MACE-MPA-0 (machine-learned potential) gives Au$_{5}$Mo (Cmmm) (remark: not the ground state; without LO-TO splitting) a top optical phonon of 143 cm⁻¹.

PET-MAD-S 1.6 (machine-learned potential) gives Ba4N2FI (R-3m) (remark: without LO-TO splitting) a top optical phonon of 388 cm⁻¹.

GGA-PBEsol predicts that RhNb (P2/m) (pressure: 6 GPa) (remark: without LO-TO splitting) has a top optical phonon of 228 cm⁻¹.

r²SCAN predicts that SnMn (P2$_{1}$3) (constrained to the MnGe lattice) (remark: without LO-TO splitting) has a top optical phonon of 342 cm⁻¹.

HSE06 gives ZnNaCs$_{2}$F$_{6}$ (Fm-3m) (pressure: 4 GPa) (remark: without LO-TO splitting) a top optical phonon of 428 cm⁻¹.

GGA-PBEsol predicts that La$_{2}$SrS$_{2}$H$_{4}$ (I4/mmm) (remark: without LO-TO splitting) has a top optical phonon of 1026 cm⁻¹.

r²SCAN predicts that ordered Cd$_{0.25}$Hg$_{0.75}$Te (R3m) (pressure: 0.5 GPa) (remark: without LO-TO splitting) has a top optical phonon of 149 cm⁻¹.

AM05 predicts that InGe (P4/mmm) (remark: without LO-TO splitting) has a top optical phonon of 131 cm⁻¹.

GGA-PBEsol predicts that NiYGe$_{2}$ (R-3m) (remark: without LO-TO splitting) has a top optical phonon of 249 cm⁻¹.

In the lab, MnTe (F-43m) shows a highest zone-centre phonon of 190 cm⁻¹ (film, 17 K, Raman scattering). optB88-vdW gives zinc blende manganese monotelluride (remark: not the ground state; without LO-TO splitting) a top optical phonon of 178 cm⁻¹.

PET-OMAD-S+D3(BJ) (machine-learned potential) gives ordered Rb$_{2}$S$_{0.5}$Se$_{0.5}$ (R-3m) (remark: without LO-TO splitting) a top optical phonon of 172 cm⁻¹.

When GeO2 (rutile-type, P42/mnm) is measured, the highest zone-centre phonon is 873 cm⁻¹ (300 K, micro-Raman spectroscopy). rigid-ion Morse (force field) gives germanium oxide (I4$_{1}$/amd) (remark: without LO-TO splitting) a top optical phonon of 851 cm⁻¹.

HSE06 gives NbNa$_{3}$S$_{2}$Se$_{2}$ (Fmm2) (remark: without LO-TO splitting) a top optical phonon of 443 cm⁻¹.

r²SCAN predicts that Zr$_{3}$MgN (Pmmm) (pressure: 4 GPa) (remark: without LO-TO splitting) has a top optical phonon of 584 cm⁻¹.

SevenNet-0 (machine-learned potential) predicts that In$_{2}$Pb$_{3}$O$_{5}$Se (P4/mmm) (remark: without LO-TO splitting) has a top optical phonon of 606 cm⁻¹.

GFN1-xTB (tight binding) predicts that 3R-niobium(IV) selenide (under biaxial strain of +0.5% in the (0001) plane) (remark: doubtful: it relaxed to a cell whose proportions differ from the given one's by over 8%; without LO-TO splitting) has a top optical phonon of 262 cm⁻¹.